{"formula": "AgCo2Hf2", "sg": "P4/mbm, no. 127", "xc": "hybrid DFT (HSE06)", "stiffness matrix element C33 [GPa]": 291.0, "stiffness matrix element C44 [GPa]": 76.54, "VRH Poisson's ratio": 0.292, "longitudinal sound velocity v_l (polycrystalline) [km s⁻¹]": 4.531, "v_t (polycrystal) [km s⁻¹]": 2.455, "elastic Debye temperature θ_D [K]": 324.4}
{"formula": "CdTlN3O6", "sg": "R3", "xc": "DD-RSH-CAM", "calculated lowest direct bandgap [eV]": 6.125}
{"formula": "ReSrF6", "sg": "R-3m, no. 166", "xc": "hybrid DFT (HSE06)", "largest local magnetic moment (spin contribution) [μ_B]": 1.793}
{"formula": "Pd9Fe7", "sg": "I4/mmm, no. 139", "xc": "TM", "remark": "not the ground state", "net magnetization [μB per atom]": 0.20}
{"formula": "Si", "sg": "Ia-3", "xc": "spline MEAM (force field)", "volume [Å^3/atom]": 17.0, "observed": "volume = 18.26 Å³/atom (diffraction)"}
{"formula": "AlGaCdSe2TeS", "sg": "P1, no. 1", "xc": "DFT (r2SCAN)", "remark": "doubtful", "directionally averaged hole effective mass (harmonic mean) [m0]": 0.538}
{"formula": "InSbS2", "sg": "R3m", "case": "-0.75% biaxial strain in the (0001) plane", "xc": "r2SCAN+rVV10", "conduction-band effective mass [m0]": 0.29}
{"formula": "Mn2B2Sn", "sg": "Cmmm, no. 65", "xc": "PET-OMat-S (machine-learned potential)", "formation energy per atom [eV atom⁻¹]": -0.10}
{"formula": "BiSrCsBr6", "sg": "P-31c, no. 163", "xc": "DFT (r2SCAN)", "calculated band gap E_g [eV]": 4.16}
{"formula": "BiHfCa2O6", "sg": "P21/c, no. 14", "xc": "DFT (r2SCAN)", "N(E) within ~0.4 eV of E_F [states/eV per atom]": 0.219}
{"formula": "Pb2RuCaO6", "sg": "R-3, no. 148", "case": "uniaxial [1-100] strain of +1.5%", "xc": "DFT-PBEsol", "volume [Å^3/atom]": 13.6}
{"formula": "InAu6La2", "sg": "Fm-3m, no. 225", "xc": "PET-MAD-S 1.6 (machine-learned potential)", "volume [Å^3/atom]": 23.2}
{"formula": "Ni2NpGe2", "sg": "P4/mmm, no. 123", "xc": "DFT (r2SCAN)", "volume [Å^3/atom]": 16.1}
{"formula": "Sn2CuV", "sg": "P4/mmm, no. 123", "xc": "DFT-PBEsol", "remark": "not the ground state; doubtful", "bulk modulus B_0 [GPa]": 109}
{"formula": "TlGaMn4", "sg": "Cmmm, no. 65", "xc": "SevenNet-l3i5 (machine-learned potential)", "remark": "doubtful: it relaxed to a cell whose proportions differ from the given one's by over 8%; without LO-TO splitting", "highest Γ-point phonon frequency [cm^-1]": 249}
{"formula": "GdSnO", "sg": "P4/nmm", "xc": "TASK", "calculated band gap E_g [eV]": 0.00}
{"formula": "Mn3Ge", "sg": "Pm-3n", "case": "on the lattice of Mo3Ge", "xc": "MACE-MPA-0 (machine-learned potential)", "bulk modulus B_0 [GPa]": 18, "observed": "unstrained Mn3Ge (hexagonal kagome, antiferromagnetic, P63/mmc): bulk modulus = 65.9 GPa (single crystal, 300 K, resonant ultrasound spectroscopy)"}
{"formula": "Nb5W4Cr", "sg": "P4/mmm", "xc": "r2SCAN+rVV10", "volume [Å^3/atom]": 16.3}
{"formula": "Sn3Mg4", "sg": "Immm, no. 71", "xc": "DFT (LDA)", "N(E) within ~0.2 eV of E_F [states/eV per atom]": 0.372}
{"formula": "CrAgLiO4", "sg": "I-4, no. 82", "case": "uniaxial [001] strain of +3.6%", "xc": "RS-DDH", "strong optical absorption onset E_onset at 10 μm⁻¹ [eV]": 4.167, "optical reflectivity at a wavelength of 589 nm [%]": 12.13, "real part of the complex refractive index at 589 nm": 2.069, "extinction coefficient κ (λ = 589 nm)": 0.000, "real part of the complex refractive index at 193 nm": 1.922, "extinction coefficient κ (λ = 193 nm)": 1.126}
{"formula": "3R-In2ZnS4", "xc": "revTPSS", "calculated lowest direct bandgap [eV]": 0.388, "observed": "band gap = 2.86 eV (single crystal, optical absorption at room temperature)"}
{"formula": "Ta3HfSiC2", "sg": "Cmcm, no. 63", "xc": "DFT-PBEsol", "N(E) within ~0.4 eV of E_F [states/eV per atom]": 0.368, "G_H [GPa]": 115.3, "polycrystalline Young's modulus (Hill) [GPa]": 298.5, "VRH Poisson's ratio": 0.294, "longitudinal sound velocity v_l (polycrystalline) [km s⁻¹]": 5.425, "v_t (polycrystal) [km s⁻¹]": 2.930}
{"formula": "Au2AgCo3Sb6", "sg": "R-3, no. 148", "xc": "hybrid DFT (HSE06)", "calculated band gap E_g [eV]": 0.00}
{"formula": "Ag2W2NbMo3", "sg": "Pmm2, no. 25", "case": "P = 3 GPa", "xc": "SOGGA", "volume [Å^3/atom]": 15.8}